formula  symmetry  system  theory  remark  result  lab value
monoclinic Li2FeO3  C2/m  (001)-plane biaxial strain: -2%  DFT (PBEsol)  -  density of states within about 0.4 eV of the Fermi level 0.413 states/eV per atom; largest spin moment on one atom 1.683 μB; energy relative to the unstrained cell 6.389 meV/atom; mean in-plane stress, positive in tension -6.355 GPa  -
trigonal HfTe2  P-3m1  -  vdW-DF-cx  -  elastic constant C13 18.09 GPa; elastic constant C33 48.72 GPa; elastic constant C44 21.46 GPa; Poisson's ratio (Hill average) 0.220  -
GeSi5N8  Pm  -  PET-OMAD-S (machine-learned potential)  -  volume 10.8 Å³/atom  -
orthorhombic GaAl2N3  C222  (100)-plane biaxial strain: +1%  DFT-LDA  doubtful  electron effective mass 0.38 m_e  -
monoclinic Ge2SSe  P2_1/m  -  rev-vdW-DF2  -  electron effective mass 0.25 m_e  -
cubic Cs2NaYCl6  Fm-3m  P = 1 GPa  DFT (PBEsol)  -  volume 29.0 Å³/atom  Cs2NaYCl6 (Fm-3m) at ambient pressure: volume 30.97 Å³/atom (diffraction)
AsVTe4  Cmmm  at 0.5 GPa  DFT (PBE)  -  lattice constant a 9.183 Å; lattice constant b 9.168 Å; lattice constant c 4.224 Å; density 5.943 g/cm³; mean distance to the nearest neighbour 2.706 Å; mean distance from the V site to its 6 nearest neighbours 2.686 Å  -
LaKO2  P63/mmc  -  r2SCAN meta-GGA  -  volume 22.2 Å³/atom  LaKO2 (R-3m): volume 18.49 Å³/atom (diffraction)
trigonal TiSi2C2Sn  P3m1  P = 8 GPa  DFT (PBEsol)  doubtful  spin polarisation near the Fermi level 25.51 %  -
hcp La  P6_3/mmc  initial structure: hcp  DFT-LDA  -  density of states within about 0.2 eV of the Fermi level 1.678 states/eV per atom; mean Fermi velocity 3.990 10⁵ m/s  -
tetragonal Ba2ZrTiO6  P4/mmm  (110)-plane biaxial strain: -1.5%  DFT (PBE)  doubtful  hole mass (harmonic mean over directions) 1.344 m_e  -
monoclinic PtReS4  P2/m  -  rVV10  -  computed band gap 0.00 eV  -